{"formula": "MgAgZn2Se4", "sg": "Fmm2, No. 42", "xc": "SevenNet-l3i5 (machine-learned potential)", "V/N [Å^3/atom]": 25.2}
{"formula": "Ge7Si2C", "sg": "R3m, No. 160", "case": "under 3 GPa", "xc": "r2SCAN", "V/N [Å^3/atom]": 19.4}
{"formula": "CoNi4Fe3", "sg": "I4/mmm, No. 139", "xc": "MACE-MPA-0 (machine-learned potential)", "V/N [Å^3/atom]": 11.3}
{"formula": "C12H30I4N2", "sg": "C2/m, No. 12", "case": "under 3 GPa", "expt.": "C12H30I4N2 (C2/m) at ambient pressure: volume 11.72 Å³/atom (295 K, diffraction)", "xc": "PBEsol", "remark": "doubtful: the cell isn't fully relaxed", "V/N [Å^3/atom]": 9.2}
{"formula": "Pb3Ge5Se2Te6", "sg": "Cm, No. 8", "xc": "PBEsol", "V/N [Å^3/atom]": 27.6}
{"formula": "NbSeS", "sg": "P-3m1, No. 164", "case": "P-3m1-type order, 25% pairs of dissimilar atoms", "xc": "r2SCAN+D3(BJ)", "V/N [Å^3/atom]": 20.6}
{"formula": "Hf6AlGaN", "sg": "P3m1", "xc": "r2SCAN", "V/N [Å^3/atom]": 18.3}
{"formula": "MgCdZn2O4", "sg": "R3m", "case": "+3% biaxial strain in the (11-20) plane", "xc": "MACE-MPA-0 (machine-learned potential)", "V/N [Å^3/atom]": 13.9}
{"formula": "Sc3Sn", "sg": "Pm-3m, No. 221", "xc": "TM", "V/N [Å^3/atom]": 22.4}
{"formula": "In7GaTe3Se5", "sg": "P3m1, No. 156", "case": "under 3 GPa", "xc": "HSE06+D3", "V/N [Å^3/atom]": 28.7}
{"formula": "Zr2Ru3Ni", "sg": "R-3m, No. 166", "xc": "SevenNet-l3i5 (machine-learned potential)", "V/N [Å^3/atom]": 16.0}
{"formula": "BaAgAuSiTe3Se", "sg": "P1", "xc": "PBEsol", "V/N [Å^3/atom]": 29.5}